Calculated properties

| formula | symmetry | case | theory | remark | result | experimental value |
|---|---|---|---|---|---|---|
| Hg4CI4 | I4/mmm | - | GGA-PBE | - | density of states within about 0.2 eV of the Fermi energy 0.352 states/eV per atom | - |
| H-phase AlTi$_{2}$C | - | - | r²SCAN | - | density of states within about 0.2 eV of the Fermi energy 0.316 states/eV per atom | - |
| Ga$_{2}$NP | P3m1, no. 156 | - | PBE+D3(BJ) | - | density of states within about 0.2 eV of the Fermi energy 0.218 states/eV per atom | - |
| Pb2HfNbO6 | P4/mmm | - | GGA-PBE | - | density of states within about 0.2 eV of the Fermi energy 0.430 states/eV per atom | - |
| Cu-Ir compound CuIr | P4/mmm, no. 123 | - | r²SCAN | - | density of states within about 0.2 eV of the Fermi energy 1.464 states/eV per atom; average v$_{F}$ 3.508 10⁵ m/s | - |
| Pt-Sn compound Pt$_{2}$Sn | P6$_{3}$/mmc, no. 194 | at p = 20 GPa | GGA-PBEsol | - | density of states within about 0.2 eV of the Fermi energy 0.383 states/eV per atom | - |
| TiSnSe2Te2 | - | sheet | rev-vdW-DF2 | - | density of states within about 0.2 eV of the Fermi energy 0.342 states/eV per atom | - |
| Hf | Fm$\bar{3}$m, no. 225 | - | GGA-PBEsol | - | density of states within about 0.2 eV of the Fermi energy 1.425 states/eV per atom; average v$_{F}$ 4.784 10⁵ m/s; G$_{H}$ 47.50 GPa; E$_{Hill}$ 124.5 GPa; elastic stiffness coefficient c$_{11}$ 148.0 GPa; elastic stiffness coefficient c$_{12}$ 90.31 GPa | Hf (hcp, P63/mmc): shear modulus 56 GPa (polycrystal, 298 K), Young's modulus 141 GPa |
| Ir2Co3Ni | C2/m | +2.4% uniaxial strain along [001] | GGA-PBEsol | - | density of states within about 0.2 eV of the Fermi energy 1.339 states/eV per atom; spin polarisation in the vicinity of the Fermi level -17.93 %; largest on-site spin moment 1.620 μB; strain energy 6.472 meV atom⁻¹; uniaxial normal stress (compression negative) 6.940 GPa | - |
| Zn-Sn compound Zn$_{5}$Sn | R32, no. 155 | at p = 10 GPa | DFT-LDA | - | density of states within about 0.2 eV of the Fermi energy 0.262 states/eV per atom | - |
| BiFeO$_{3}$ (bismuth iron oxide) | R3m, no. 160 | - | RPBE | - | density of states within about 0.2 eV of the Fermi energy 0.551 states/eV per atom; spin polarisation in the vicinity of the Fermi level -60.00 %; largest on-site spin moment 2.860 μB | BiFeO3 (rhombohedrally distorted perovskite, R3c): ordered moment 4.11 μB (single crystal, for Fe) |
| CoTiNi$_{2}$Ge$_{4}$ (cobalt titanium nickel germanide) | Pm, no. 6 | - | GGA-PBEsol | - | density of states within about 0.2 eV of the Fermi energy 0.581 states/eV per atom | - |
| TiSSe | - | 2D slab, same cell size and shape as ReSSe | GGA-PBE | - | density of states within about 0.2 eV of the Fermi energy 0.748 states/eV per atom | - |
| MgCu$_{3}$O$_{4}$ (magnesium copper oxide) | P3m1, no. 156 | - | r²SCAN | - | density of states within about 0.2 eV of the Fermi energy 0.923 states/eV per atom | - |
| L12 Rh$_{3}$Hf | - | at p = 20 GPa | GGA-PBE | - | density of states within about 0.2 eV of the Fermi energy 0.763 states/eV per atom; average v$_{F}$ 4.847 10⁵ m/s | - |
| Au-Pt compound AuPt | P4/mmm, no. 123 | - | GGA-PBEsol | - | density of states within about 0.2 eV of the Fermi energy 0.810 states/eV per atom; average v$_{F}$ 4.981 10⁵ m/s; G$_{H}$ 39.97 GPa; E$_{Hill}$ 113.3 GPa; elastic stiffness coefficient c$_{11}$ 316.3 GPa; elastic stiffness coefficient c$_{12}$ 173.3 GPa | - |
| CoNiPbS4 | Cm | - | r²SCAN | - | density of states within about 0.2 eV of the Fermi energy 0.485 states/eV per atom | - |
| TiHfSi | P63/mmc | +2.4% biaxial strain in the (0001) plane, other dimensions held | GGA-PBE | doubtful | density of states within about 0.2 eV of the Fermi energy 0.395 states/eV per atom | - |
| Au-Ag compound AuAg$_{3}$ | P$\bar{6}$m2, no. 187 | - | LAK | - | density of states within about 0.2 eV of the Fermi energy 0.253 states/eV per atom; average v$_{F}$ 13.88 10⁵ m/s | - |
| Ge7Sn | Amm2 | - | r²SCAN | doubtful | density of states within about 0.2 eV of the Fermi energy 0.018 states/eV per atom | - |
| La$_{8}$Te (lanthanum telluride) | P$\bar{6}$2m, no. 189 | (11$\bar{2}$0) in-plane biaxial strain of +4.5% | revPBE | - | density of states within about 0.2 eV of the Fermi energy 1.485 states/eV per atom | - |
| LaInN$_{2}$ (lanthanum indium nitride) | P4/mmm, no. 123 | - | TPSS | - | density of states within about 0.2 eV of the Fermi energy 0.304 states/eV per atom; average v$_{F}$ 2.841 10⁵ m/s | - |
| Sn$_{2}$S$_{3}$Se | P3m1, no. 156 | - | optB86b-vdW | - | density of states within about 0.2 eV of the Fermi energy 0.368 states/eV per atom | - |
| WP$_{2}$ (tungsten phosphide) | Cmc2$_{1}$, no. 36 | (100)-plane biaxial strain: +1%, cell clamped out of plane | GGA-PBE | - | density of states within about 0.2 eV of the Fermi energy 0.186 states/eV per atom; strain energy 4.273 meV atom⁻¹; mean in-plane stress σ$_{∥}$ (positive = tensile) 4.554 GPa | - |
| TiZr2Al | Fm-3m | - | DFT-LDA | not the ground state | density of states within about 0.2 eV of the Fermi energy 1.465 states/eV per atom; average v$_{F}$ 1.885 10⁵ m/s; spin polarisation in the vicinity of the Fermi level 13.95 %; largest on-site spin moment 0.514 μB | - |
| A15 Cr$_{3}$Ge | - | - | GGA-PBE | - | density of states within about 0.2 eV of the Fermi energy 0.742 states/eV per atom | - |
| cubic perovskite TiLaO$_{3}$ | - | at p = 4 GPa | SCAN | - | density of states within about 0.2 eV of the Fermi energy 0.384 states/eV per atom | - |
| TaVS$_{5}$ (tantalum vanadium sulfide) | Pm, no. 6 | - | GGA-PBE | - | density of states within about 0.2 eV of the Fermi energy 0.209 states/eV per atom | - |
| Pd$_{3}$Pt$_{3}$GeSi$_{2}$ | Amm2, no. 38 | (001) in-plane biaxial strain of -2.4% | rSCAN | - | density of states within about 0.2 eV of the Fermi energy 0.193 states/eV per atom; strain energy 7.688 meV atom⁻¹; mean in-plane stress σ$_{∥}$ (positive = tensile) -3.417 GPa | - |
| CuZnSn$_{2}$O$_{6}$ (copper zinc tin oxide) | R3, no. 146 | - | GGA-PBEsol | - | density of states within about 0.2 eV of the Fermi energy 0.407 states/eV per atom; spin polarisation in the vicinity of the Fermi level -99.90 %; largest on-site spin moment 0.636 μB | - |
| Zr2SeTe3 | P3m1 | at 6 GPa | rev-vdW-DF2 | - | density of states within about 0.2 eV of the Fermi energy 0.450 states/eV per atom | - |
| In$_{2}$Ag$_{2}$PF | P4mm, no. 99 | at p = 10 GPa | GGA-PBE | - | density of states within about 0.2 eV of the Fermi energy 0.271 states/eV per atom | - |